DFT results

V2TaIr9 (P4/mmm, #123)
functional: SevenNet-0 (machine-learned potential)
remark: without LO-TO splitting
maximum zone-center phonon frequency (no LO-TO splitting): 238 cm-1

Ga4AlBN6 (P3m1, #156)
functional: PET-OMat-S (machine-learned potential)
remark: without LO-TO splitting
maximum zone-center phonon frequency (no LO-TO splitting): 1107 cm-1

VIr4Ge3 (I4/mmm, #139)
functional: PET-OMat-S (machine-learned potential)
remark: without LO-TO splitting
maximum zone-center phonon frequency (no LO-TO splitting): 273 cm-1

Co2MnAl4 (I4mm, #107)
functional: PBEsol
remark: not the ground state; doubtful; without LO-TO splitting
maximum zone-center phonon frequency (no LO-TO splitting): 393 cm-1

Ag2AlGaS4 (I-42m, #121)
functional: MACE-MPA-0 (machine-learned potential)
remark: without LO-TO splitting
maximum zone-center phonon frequency (no LO-TO splitting): 409 cm-1

C10H12N4O5Se (P1, #1)
functional: rVV10
remark: without LO-TO splitting
maximum zone-center phonon frequency (no LO-TO splitting): 3441 cm-1

CBrN (P4/nmm, #129), 1 GPa
functional: rVV10
remark: without LO-TO splitting
maximum zone-center phonon frequency (no LO-TO splitting): 2191 cm-1
observed: CBrN (Pmmn) at ambient pressure: highest zone-centre phonon 2190 cm⁻¹ (polycrystal, 78 K, Raman)

arsenic trichloride (R-3, #148)
functional: r²SCAN+D3(BJ)
remark: without LO-TO splitting
maximum zone-center phonon frequency (no LO-TO splitting): 394 cm-1

Re8Ge (I4/mmm)
functional: PBEsol
remark: without LO-TO splitting
maximum zone-center phonon frequency (no LO-TO splitting): 208 cm-1

Ga3Cd2 (R-3m, #166)
functional: PBEsol
remark: without LO-TO splitting
maximum zone-center phonon frequency (no LO-TO splitting): 127 cm-1

ScMnNi4 (F-43m, #216)
functional: SevenNet-0 (machine-learned potential)
remark: without LO-TO splitting
maximum zone-center phonon frequency (no LO-TO splitting): 352 cm-1

TaMoSi2C4 (P3m1)
functional: MACE-MPA-0 (machine-learned potential)
remark: without LO-TO splitting
maximum zone-center phonon frequency (no LO-TO splitting): 640 cm-1